GGA-PBEsol run on CdSnO3 (cadmium metastannate) (space group C2/m, no. 12), +1% (010) biaxial strain finished: calculated band gap = 0.34 eV; vs measured: unstrained CdSnO3 (Pnma): optical gap = 3.0 eV (at an unstated temperature)
PBE+D3(BJ) run on Ba2OS (space group R-3m, no. 166), -1% (0001) biaxial strain finished: calculated band gap = 1.99 eV